{"formula": "ZrNiGeSi", "sg": "Pmn21", "xc": "HSE12s", "volume [Å³/atom]": 14.9}
{"formula": "V3Al", "sg": "No. 123", "xc": "HSE", "volume [Å³/atom]": 13.6}
{"formula": "KSrHf2O6", "sg": "No. 123", "xc": "SevenNet-0 (machine-learned potential)", "volume [Å³/atom]": 14.4}
{"formula": "Sc2PtPd", "sg": "No. 123", "xc": "PET-OMat-S (machine-learned potential)", "volume [Å³/atom]": 18.2}
{"formula": "PtTe", "sg": "No. 160", "experiment": "PtTe (P63/mmc): volume 19.93 Å³/atom (diffraction)", "xc": "r²SCAN", "volume [Å³/atom]": 22.6}
{"formula": "A15 V3Ge", "case": "uniaxially strained by -1% along [001]", "experiment": "unstrained V3Ge (Pm-3n): volume 13.61 Å³/atom (diffraction)", "xc": "rVV10", "volume [Å³/atom]": 13.6}
{"formula": "Ag", "sg": "R-3m", "experiment": "Ag (Fm-3m): volume 17.05 Å³/atom (293 K, diffraction)", "xc": "PET-MAD-S 1.6 (machine-learned potential)", "volume [Å³/atom]": 17.5}
{"formula": "Mg3HgS4", "sg": "P-43m", "case": "+1% biaxial strain in the (110) plane", "xc": "GGA-PBEsol", "volume [Å³/atom]": 23.4}
{"formula": "Be2Hg4Se5Te", "sg": "No. 156", "xc": "PET-OMAD-S (machine-learned potential)", "volume [Å³/atom]": 25.4}
{"formula": "ZrMoSi2", "sg": "Pmm2", "xc": "GGA-PBEsol", "volume [Å³/atom]": 16.1}
{"formula": "Ti4VPd3", "sg": "P4/mmm", "xc": "PET-MAD-S 1.6 (machine-learned potential)", "volume [Å³/atom]": 15.4}
{"formula": "MgPdAu6", "sg": "No. 139", "xc": "EAM (force field)", "volume [Å³/atom]": 17.0}